| Compound | Symmetry | Case | Functional | Remark | Result | experimental value |
|---|---|---|---|---|---|---|
| anti-CdCl2-type caesium oxide | - | - | HSE06 hybrid DFT | - | theoretical E_gap 2.27 eV | band gap = 2.0 eV (n-type) |
| Mg4CdSe5 | Cmc21 | - | r2SCAN meta-GGA | - | V/N 26.8 Å³/atom | - |
| Y4Zn3Al | Pmmm | - | r2SCAN meta-GGA | - | total magnetic moment per atom 0.00 μB/atom | - |
| Ag2BeSiS4 | I-4 | neutral Si vacancy, Si-rich | r2SCAN meta-GGA | - | formation energy E_f 4.93 eV | - |
| rhombohedral DySbTe3 | #160 | neutral vacancy on the tellurium sublattice (V_Te), tellurium-rich environment | r2SCAN+rVV10 | - | formation energy E_f 2.08 eV | - |
| Ir2Sn3 | P63/mmc | (21-30) surface | r2SCAN meta-GGA | - | E_vac − E_F 4.55 eV | - |
| triclinic Te3SeO8 | #2 | - | HSE06 hybrid DFT | - | theoretical E_gap 3.96 eV | - |
| LiNi2Se2 | P-3m1 | - | r2SCAN meta-GGA | - | total magnetic moment per atom 0.00 μB/atom | - |
| Mn4Co8Ga3Si | Pm-3m | - | r2SCAN meta-GGA | - | weighted surface energy γ̄ (Wulff shape) 2.202 J/m^2; flatness of the Wulff polyhedron 1; Wulff shape elongation 1; particle sphericity from the Wulff construction 0.97; formation energy E_f of 5 nm NPs -0.106 eV/atom | - |
| magnesite (MgCO3) | R-3c | - | r2SCAN meta-GGA | - | shear modulus of elasticity 72 GPa; Young's modulus of elasticity 179 GPa | shear modulus = 68 GPa (Voigt-Reuss-Hill average of ultrasonic constants), Young's modulus = 169.7 GPa (magnesite) |
| trigonal CoIn16Si15O48 | #149 | - | HSE06 hybrid DFT | the magnetic order is undecided | highest magnetic moment on any atom 0.92 μ_B; saturation magnetisation μ_0M_s 0.01 T | - |
| orthorhombic YPtZn | #62 | (101) face | r2SCAN meta-GGA | - | E_vac − E_F 3.91 eV | - |
| monoclinic Ti5TaC3 | #12 | - | r2SCAN meta-GGA | - | B_0 153 GPa | - |
| Rh3TlPbSe2 | R-3m | - | r2SCAN+rVV10 | - | ρ 10.71 g/cc; energy relative to the most stable decomposition products -28 meV/atom; cohesion energy 4.43 eV/atom; N(E_F) 0.07 per eV per atom | - |
| hexagonal Zr2MnFe3 | #194 | (10-11) face | r2SCAN meta-GGA | - | surface energy 2.31 J/m^2 | - |
| tetragonal Y2SnSe | #141 | - | r2SCAN meta-GGA | - | B_0 65 GPa | - |